Simulation summary

With rVV10, we obtain for AlBr2I (space group P-1) (2 GPa) (remark: without LO-TO splitting) a highest Γ-point phonon frequency of 428 cm^-1. With AM05, we obtain for Rh2ZnSi (space group P4/mmm) (remark: without LO-TO splitting) a highest Γ-point phonon frequency of 388 cm^-1. With SevenNet-0 (machine-learned potential), we obtain for LiCu2AsS4 (space group I-42m) (remark: without LO-TO splitting) a highest Γ-point phonon frequency of 322 cm^-1. Calculations on SrAg2Al3 (space group P6/mmm) with GGA-PBEsol (remark: without LO-TO splitting) yield a highest Γ-point phonon frequency of 352 cm^-1. With CHGNet 0.3.0 (machine-learned potential), we obtain for Co3Al2Ge2 (space group Immm) (biaxial ε_∥ = +0.5%, (100) plane) (remark: without LO-TO splitting) a highest Γ-point phonon frequency of 267 cm^-1. Calculations on KPbSb (space group P63mc) with GGA-PBEsol (remark: without LO-TO splitting) yield a highest Γ-point phonon frequency of 148 cm^-1. Calculations on PbSiN2 (space group I-42d) with r²SCAN (remark: without LO-TO splitting) yield a highest Γ-point phonon frequency of 973 cm^-1. Calculations on HfMoSi2C4 (space group P3m1) (biaxial ε_∥ = +2%, (0001) plane) with r²SCAN (remark: without LO-TO splitting) yield a highest Γ-point phonon frequency of 882 cm^-1. With r²SCAN, we obtain for BSi2As (space group I-42d) (at 3 GPa) (remark: without LO-TO splitting) a highest Γ-point phonon frequency of 779 cm^-1. With r²SCAN, we obtain for Ni8Ga (space group I4/mmm) (remark: without LO-TO splitting) a highest Γ-point phonon frequency of 273 cm^-1. Calculations on Co3PdGeSi3 (space group R3) with GGA-PBEsol (remark: without LO-TO splitting) yield a highest Γ-point phonon frequency of 396 cm^-1. With MACE-MPA-0+D3(BJ) (machine-learned potential), we obtain for ordered YSc0.5Ga0.5N2 (space group Pmmm) (remark: without LO-TO splitting) a highest Γ-point phonon frequency of 620 cm^-1. With GGA-PBEsol, we obtain for Mg6CdO7 (space group R-3m) (remark: without LO-TO splitting) a highest Γ-point phonon frequency of 664 cm^-1. With r²SCAN, we obtain for TiAu4 (space group I4/m) (+2.4% biaxial strain in (110), no Poisson relaxation) (remark: without LO-TO splitting) a highest Γ-point phonon frequency of 179 cm^-1. Calculations on Pb2MgSnSe4 (space group P2/m) (+1.5% uniaxial strain along [010]) with r²SCAN (remark: without LO-TO splitting) yield a highest Γ-point phonon frequency of 178 cm^-1. Calculations on ordered MgSnP1.5As0.5 (space group C2) with HISS (remark: without LO-TO splitting) yield a highest Γ-point phonon frequency of 370 cm^-1. With LDA, we obtain for GaAl2Sb3 (space group Immm) (remark: without LO-TO splitting) a highest Γ-point phonon frequency of 235 cm^-1. Calculations on BiSeCl (space group Pmmn) with rVV10 (remark: without LO-TO splitting) yield a highest Γ-point phonon frequency of 203 cm^-1. Calculations on ordered K0.5Na0.5AgC2N2 (space group P2/m) (8 GPa) with r²SCAN (remark: without LO-TO splitting) yield a highest Γ-point phonon frequency of 2228 cm^-1. Calculations on KIO3 (space group Pmn21) with PET-OMat-S (machine-learned potential) (remark: without LO-TO splitting) yield a highest Γ-point phonon frequency of 759 cm^-1. Calculations on MgGeAs2 (space group Pna21) with PET-MAD-S 1.6 (machine-learned potential) (remark: without LO-TO splitting) yield a highest Γ-point phonon frequency of 296 cm^-1. Calculations on GdSnN (space group P4/nmm) with HSE (remark: without LO-TO splitting) yield a highest Γ-point phonon frequency of 525 cm^-1. Calculations on 2H-TaS2 ([11-20] axis strained uniaxially by +1.5%) with r²SCAN+D3(BJ) (remark: without LO-TO splitting) yield a highest Γ-point phonon frequency of 406 cm^-1. Experimentally, unstrained TaS2 (2H, P63/mmc) has a highest zone-centre phonon of 404 cm⁻¹ (single crystal, 300 K, Raman spectroscopy). With MACE-MPA-0 (machine-learned potential), we obtain for PbRuTeO6 (space group P312) (10 GPa) (remark: without LO-TO splitting) a highest Γ-point phonon frequency of 600 cm^-1.